Simulation summary

crystal	symmetry	case	measured	theory	remark	result
ordered TiSi0.75Ge0.25	P2/m	+1.6% uniaxial strain parallel to [001]	-	GGA-PBEsol	-	computed bandgap energy 0.00 eV
corundum-type Tl2O3	-	-	-	SevenNet-0 (machine-learned potential)	-	Voigt–Reuss–Hill shear modulus 29.73 GPa; Young's modulus (Voigt–Reuss–Hill average) 81.60 GPa; single-crystal elastic constant C11 172.9 GPa; single-crystal elastic constant C12 109.8 GPa; single-crystal elastic constant C13 77.16 GPa; single-crystal elastic constant C33 119.9 GPa
ordered InSe0.5S0.5	R3m	-	-	r2SCAN+rVV10	doubtful: it includes the strain energy of another functional's geometry	E_form -0.69 eV atom⁻¹
Ta2Zn4O9	P-3c1	(10-10)-plane biaxial strain: +2%	-	revPBE	-	computed bandgap energy 3.41 eV
Cd4Hg2SSe5	P3m1	-	-	PET-OMat-S (machine-learned potential)	-	single-crystal elastic constant C44 13.32 GPa; Poisson's ratio νH in the Hill approximation 0.348; longitudinal acoustic velocity (polycrystalline average) 3.294 km s⁻¹; transverse sound velocity vt of the polycrystalline aggregate 1.592 km s⁻¹; ΘD (elastic) 172.3 K
GaP	-	-	volume = 20.24 Å³/atom (diffraction)	optB88-vdW	-	volume 21.0 Å³/atom
W2LaLiO8	I-4	-	-	GGA-PBE	-	volume 13.7 Å³/atom
L12-ordered Au3Ag	-	-	-	r2SCAN meta-GGA	-	volume 17.4 Å³/atom
SnCo3Cs2F12	R-3m	-	-	PBE+U	-	largest atomic spin magnetic moment 2.790 μB
ordered In0.5Al1.5O3	R3	(10-10)-plane biaxial strain: +0.75%	-	GGA-PBEsol	-	volume 9.6 Å³/atom
NbWO4	Cmmm	-	-	GGA-PBE	-	average DOS within approximately ±0.2 eV of the Fermi level 0.519 states/eV per atom
BAsO4	P21	at p = 15 GPa	BAsO4 (I-4) at ambient pressure: density = 3.64 g/cm³	GGA-PBEsol	-	a 4.178 Å; lattice parameter b 7.269 Å; c-axis lattice parameter 4.409 Å; calculated density 4.229 g/cm3; avg. NN distance rNN 1.484 Å; mean As-site bond distance (CN = 4) 1.691 Å
Ag12Sn3Sb	Pmm2	-	-	GGA-PBEsol	-	E_form -0.04 eV atom⁻¹
AlIn2Sc2N5	C2/m	-0.75% uniaxial strain parallel to [010]	-	CHGNet 0.3.0 (machine-learned potential)	-	energy relative to the unstrained structure 0.308 meV per atom; uniaxial stress (+ tensile, − compressive) -1.209 GPa
C36 Co2Nb	P63/mmc	at p = 20 GPa	-	AM05	-	average DOS within approximately ±0.4 eV of the Fermi level 1.374 states/eV per atom
Nb	Im-3m	-1% biaxial strain in the (001) plane	unstrained Nb (Im-3m): volume = 18.07 Å³/atom (diffraction)	MEAM (force field)	-	volume 17.9 Å³/atom
Zn5Hg2S6Te	R3m	(0001)-plane biaxial strain: -2%	-	Stillinger-Weber (force field)	-	volume 22.2 Å³/atom
K2PdF6	Fm-3m	-	K2PdF6 (P-3m1): volume = 14.68 Å³/atom (diffraction)	r2SCAN meta-GGA	-	volume 15.2 Å³/atom
Bi2ScAgO7	I-4m2	at p = 2.5 GPa	-	r2SCAN0	doubtful: the run may have ended in a false, metastable or unconverged electronic or spin state	computed bandgap energy 0.00 eV
CuPt-ordered Ga0.5Al0.5As	R3m	(0001)-plane biaxial strain: +1.2%	-	GGA-PBE	-	computed lowest direct band-gap energy E_dir 0.457 eV
B1 GaN	-	-	GaN (wurtzite, P63mc): band gap = 3.4 eV (optical)	PBE+SOC	-	computed lowest direct band-gap energy E_dir 2.775 eV
face-centered cubic Cd	-	-	Cd (distorted hcp, P63/mmc): density = 8.64 g/cm³	GGA-PBEsol	-	calculated density 9.004 g/cm3; avg. NN distance rNN 3.084 Å; a 4.361 Å; mean Cd-site bond distance (CN = 12) 3.084 Å
Ga3Pd7	C2/m	(001)-plane biaxial strain: -2%	-	GGA-PBE	-	average DOS within approximately ±0.2 eV of the Fermi level 0.290 states/eV per atom; energy relative to the unstrained structure 8.551 meV per atom; average of the two in-plane principal stresses (tension taken as positive) -4.629 GPa
B20 RuSi	-	-1.5% uniaxial strain parallel to [111]	unstrained RuSi (FeSi type (B20), P213): a = 4.73 Å; unstrained RuSi (FeSi type, P213): density = 8.25 g/cm³	GGA-PBE	-	a 4.722 Å; calculated density 8.151 g/cm3; avg. NN distance rNN 2.389 Å; min. Ru–1NN distance 2.369 Å; maximum first-shell Ru–neighbour separation r_max 2.905 Å; mean strain normal to the load axis 0.352 %
AgInSe	P4/mmm	-	-	GGA-PBE	-	E_form 0.05 eV atom⁻¹
Ga6PNAs4	Pmm2	-	-	PET-OMat-S (machine-learned potential)	-	incompressibility 69 GPa
anatase HfO2	I41/amd	-	HfO2 (monoclinic, P21/c): smallest direct gap = 5.61 eV (powder, 300 K, diffuse reflectance)	PBE0@PBE	-	computed lowest direct band-gap energy E_dir 7.299 eV
Ti2SrBaO6	P4mm	+0.8% uniaxial strain parallel to [110]	-	PET-MAD-S 1.6+D3(BJ) (machine-learned potential)	-	volume 12.3 Å³/atom
Zn6PAs3	R-3m	-	-	GGA-PBEsol	-	volume 19.3 Å³/atom
ordered W0.5Mo0.5Te2	-	free-standing 2D crystal	-	PBEsol+SOC	-	average DOS within approximately ±0.2 eV of the Fermi level 0.198 states/eV per atom
BiYTe3	R3m	(0001)-plane biaxial strain: +1.6%	-	HSE06@PBE	-	computed lowest direct band-gap energy E_dir 1.124 eV
ordered GaSe0.5S0.5	-	free-standing 2D crystal	-	DFT-LDA	doubtful	valence band maximum below the vacuum level 6.21 eV